Simulation summary

## orthorhombic InNbO₄ [Cmmm, no. 65]
PBEsol results
atomic volume: 12.3 A^3/atom
experiment: InNbO4 (P2/c): volume 11.96 Å³/atom (diffraction)

## tetragonal Pb₂ZrSnO₆ [P4/mmm, no. 123], cell parameters taken from Pb₂TiSnO₆
PW91 results
calculated min. direct gap: 2.521 eV